DFT results

Within PBEsol, LaAgO3 in R-3c, no. 167 (initial space group R3c) is found to have an atomic volume of 13.3 Å³ per atom.

As measured, PbF2 (Pnma) has a volume of 15.91 Å³/atom (diffraction). Within PBE, cotunnite PbF2 is found to have an atomic volume of 17.0 Å³ per atom.

ordered Hf0.75Zr0.25O2 in Cmmm, no. 65 was studied in PBEsol, where its atomic volume equals 10.6 Å³ per atom.

ordered HgSe0.5Te0.5 in P-4m2, no. 115 was studied in Stillinger-Weber (force field), where its atomic volume equals 30.8 Å³ per atom.

When unstrained Pt3In (Pm-3m) is measured, the volume is 15.86 Å³/atom (diffraction). L12 Pt3In in Pm-3m, no. 221 ((111) biaxial strain, ε = +1.6%) was studied in SevenNet-l3i5 (machine-learned potential), where its atomic volume equals 16.9 Å³ per atom.

Within PBEsol, Cd2ZnS2Se in I-4m2 (-1% biaxial strain in the (001) plane) is found to have an atomic volume of 23.7 Å³ per atom.

When MnSb (P63/mmc) is measured, the volume is 21.57 Å³/atom (diffraction). Within revTPSS, MnSb in P63/mmc is found to have an atomic volume of 19.4 Å³ per atom.

Ge8SiC in Imm2, no. 44 was studied in r2SCAN+rVV10, where its atomic volume equals 20.1 Å³ per atom.

Within PET-OMat-S (machine-learned potential), MgHg5S6 in Cm, no. 8 is found to have an atomic volume of 26.3 Å³ per atom.

Within SevenNet-l3i5 (machine-learned potential), Ta6AuCu in Pm-3, no. 200 is found to have an atomic volume of 17.6 Å³ per atom.

HfZrCN in R3m, no. 160 ((10-10) biaxial strain, ε = -1.2%) was studied in PBEsol, where its atomic volume equals 11.8 Å³ per atom.

ordered Ta0.5Nb0.5As0.5P0.5 in Imm2, no. 44 ((001) biaxial strain, ε = -1.5%) was studied in r2SCAN, where its atomic volume equals 16.4 Å³ per atom.